* ZnIn₂SnSb₄ [#121]: r²SCAN+rVV10 energy of formation -0.1 eV/atom
* SrCu7O12 [Im-3]: r2SCAN meta-GGA energy of formation -0.8 eV/atom
* Sn₄Os₃O₁₄ [#65]: r2SCAN meta-GGA largest atomic moment 0.76 μB, magnetisation 0.01 T, size of the spin polarisation at Fermi level 3 %
* LiGeS₂ [#55]: HSE06 hybrid DFT net moment 0.0 μB/atom
* CoPt₂Cu(101̄4) slab [#166]: r2SCAN meta-GGA surface energy 1.7 J/m2
* AgMg₂AlTe₄ [#121]: the study of doping limits (r²SCAN+rVV10, against HSE06's band edges) p-type doping limit above the valence-band top 0.62 eV, n-type doping limit below the conduction-band bottom 1.08 eV, lower doping limit 0.62 eV
* Be3B7N7Te3 [P-3]: r2SCAN meta-GGA density 3.48 g/cm³, cohesive energy 5.82 eV/atom
* Sr2GeNbO6 [Fm-3m]: r2SCAN meta-GGA net moment 0.0 μB/atom
* NdAgCl4 [P4/nbm]: r²SCAN+rVV10 shear modulus 9 GPa, Young's modulus 26 GPa
* Sr₃PdO₄ [#25]: r2SCAN meta-GGA density 5.69 g/cm³, energy above competing phases 44 meV/atom, cohesive energy 5.02 eV/atom
* AcInO₃ [#62]: r2SCAN meta-GGA volume 15 Å³/atom
* Sr15CaCu32O32 [P-4m2]: B3LYP calculated band gap 3.7 eV
* HfIn [Cmcm], (111) surface: r2SCAN meta-GGA work function 4.3 eV
* Au7Zn [I4/mmm], (114) surface: r2SCAN meta-GGA surface energy 0.9 J/m2
* BiAs [#146]: r²SCAN+rVV10 energy of formation 0.0 eV/atom
* Ca₁₄YRuO₄(O₂)₁₄ [#119]: r2SCAN meta-GGA density 3.55 g/cm³, energy above competing phases 162 meV/atom, cohesive energy 4.75 eV/atom
* calcite-type ScBO₃ [#167]: DFT (PBEsol) net moment 0.0 μB/atom
* Ca3MgCdO5 [P1]: r2SCAN meta-GGA bulk modulus 128 GPa
* Ti₂GeSi₃ [#20]: r2SCAN meta-GGA volume 14 Å³/atom
* PbTcO₃ [#20]: r2SCAN meta-GGA energy of formation -1.5 eV/atom
* Hf₂Ta₆N₉ [#38]: r2SCAN meta-GGA net moment 0.0 μB/atom
* KAlTe₂(001) slab [#15], against: water: r²SCAN+rVV10 semilocal ionisation energy 4.99 eV, semilocal electron affinity 2.50 eV
* K₂Zn₂O₃ [#14]: HSE06 hybrid DFT calculated band gap 3.1 eV
* chalcopyrite ZnSiP₂: DD-r²SCANH with spin-orbit coupling calculated band gap 2.1 eV; vs experiment: band gap 2.07 eV (chalcopyrite, 298 K, pseudodirect, possibly indirect)
* WNi₉Zn₂(001) slab [#139]: r2SCAN meta-GGA (remark: on the Ni side of (001), next to Ni and W) barrier to splitting gaseous N2 in r2SCAN 1.50 eV, barrier to splitting adsorbed N2 in r2SCAN 2.18 eV, transition-state energy for splitting N2 in r2SCAN 1.500 eV, energy of N2's fragments side by side in r2SCAN -0.52 eV
* NiHfF7 [P212121]: HSE06 hybrid DFT calculated least direct gap 3.17 eV, calculated band gap with spin-orbit coupling 3.17 eV
* Ir₄Ge₅(112) slab [#116]: RPBE adsorption energy of H by RPBE -0.41 eV, adsorption energy of OH by RPBE -0.10 eV, adsorption energy of H less that of OH by RPBE -0.31 eV
* Y₄As₂S₃ [#164]: r²SCAN+rVV10 volume 25 Å³/atom
* Ca2YAu3 [Cmmm]: r2SCAN meta-GGA energy of formation -0.9 eV/atom
* Ag₃SbSe₄ [#121], neutral vacant Ag site, Ag-rich: r²SCAN+rVV10 defect formation energy 0.6 eV
* CaAlCrO4 [P-1]: r2SCAN meta-GGA net moment 0.0 μB/atom
* NiGe [#198]: r2SCAN meta-GGA volume 13 Å³/atom; vs experiment: NiGe (Pnma): volume 13.40 Å³/atom (diffraction)